{"compound": "Sn2GeSe6", "space_group": "P-31m", "system": "ultrathin sheet, 2 layers thick", "method": "r2SCAN+rVV10", "electron affinity [eV]": 5.49}
{"compound": "ordered Si1.5Ge0.5C", "space_group": "C2", "system": "(100)-oriented surface, thickness t = 15.2 Å", "method": "DFT-PBE", "electron affinity [eV]": 4.69}
{"compound": "ordered Al0.75In0.25P0.5Sb0.5", "space_group": "Cm", "system": "(010)-oriented surface, thickness t = 8.4 Å", "method": "DFT-PBE", "electron affinity [eV]": 4.06}
{"compound": "GeSi2", "space_group": "Imm2", "system": "(100)-oriented surface, d_slab = 7.8 Å, hydrogen termination", "method": "DFT-PBEsol", "electron affinity [eV]": 3.52}
{"compound": "CaMoO4", "system": "slab model of the (001) surface, roughly 8 Å in thickness, outermost O sites occupied by S", "method": "DFT (LDA)", "electron affinity [eV]": 5.07}
{"compound": "InAl4P3As2", "space_group": "R3m", "system": "(11-20) surface, 4.0 Å film", "method": "DFT-PBE", "electron affinity [eV]": 3.69}
{"compound": "rutile TiO2", "space_group": "P42/mnm", "system": "(100)-oriented surface, thickness t = 6.9 Å", "method": "DFT-r2SCAN", "electron affinity [eV]": 5.65, "experimental value": "TiO2 (rutile, P42/mnm): electron affinity 3.9 eV (approximate)"}
{"compound": "baddeleyite-type NbNO", "space_group": "P21/c", "system": "(001) surface, 10.2 Å film", "method": "DFT (LDA)", "electron affinity [eV]": 5.64}
{"compound": "ordered Al0.5Ga0.5As", "space_group": "Cm", "system": "(010)-oriented surface, thickness t = 17.9 Å", "method": "DFT (LDA)", "electron affinity [eV]": 4.12}
{"compound": "TlBiCl4", "space_group": "Cmmm", "system": "(010) surface, 10.1 Å film", "method": "DFT (LDA)", "electron affinity [eV]": 4.83}
{"compound": "ScGaAlN3", "space_group": "Imm2", "system": "(010)-oriented surface, thickness t = 4.4 Å", "method": "DFT-PBE", "electron affinity [eV]": 2.58}
{"compound": "LaSi2NbO8", "space_group": "I-4m2", "system": "(100)-oriented surface, thickness t = 10.3 Å", "method": "DFT-r2SCAN", "electron affinity [eV]": 4.46}
{"compound": "PtS2", "space_group": "P-3m1", "system": "ultrathin sheet, 2 layers thick", "method": "r2SCAN+rVV10", "electron affinity [eV]": 4.84}
{"compound": "Hf2ZrSeS5", "system": "sheet", "method": "DFT-PBEsol", "electron affinity [eV]": 5.23}
{"compound": "CdZn2Se3", "space_group": "P3m1", "system": "(11-20)-oriented surface, thickness t = 4.0 Å", "method": "HSE06@PBE", "electron affinity [eV]": 3.18}
{"compound": "Zn3S2Se", "space_group": "R3m", "system": "(11-20)-oriented surface, thickness t = 3.9 Å", "method": "DFT (LDA)", "electron affinity [eV]": 2.84}
{"compound": "Li2PdO2", "space_group": "Immm", "system": "(010)-oriented surface, thickness t = 3.8 Å", "method": "DFT-PBE", "electron affinity [eV]": 2.50}
{"compound": "In3Se2S", "space_group": "Cm", "system": "ultrathin sheet, 1-layer", "method": "optB88-vdW", "remark": "doubtful", "electron affinity [eV]": 4.59}
{"compound": "wurtzite MgTe", "system": "(10-10)-oriented surface, thickness t = 4.0 Å", "method": "DFT (LDA)", "electron affinity [eV]": 3.36}
{"compound": "Ruddlesden-Popper Ba2PbO4", "space_group": "I4/mmm", "system": "(001)-oriented surface, thickness t = 6.6 Å", "method": "DFT (LDA)", "electron affinity [eV]": 1.85}
{"compound": "RbBr", "space_group": "Pm-3m", "system": "(110)-oriented surface, thickness t = 22.4 Å", "method": "DFT (LDA)", "electron affinity [eV]": 1.70}
{"compound": "ZnSiN2", "space_group": "R3m", "system": "(11-20)-oriented surface, thickness t = 7.7 Å", "method": "PBEsol+D3(BJ)", "electron affinity [eV]": 4.31}
{"compound": "ZnO", "system": "(11-20)-oriented surface, thickness t = 9.9 Å", "method": "DFT-PBE", "electron affinity [eV]": 4.88, "experimental value": "electron affinity 4.38 eV ((11-20) face)"}
{"compound": "BiSbTe3", "system": "ultrathin sheet", "method": "DFT-r2SCAN", "electron affinity [eV]": 4.39}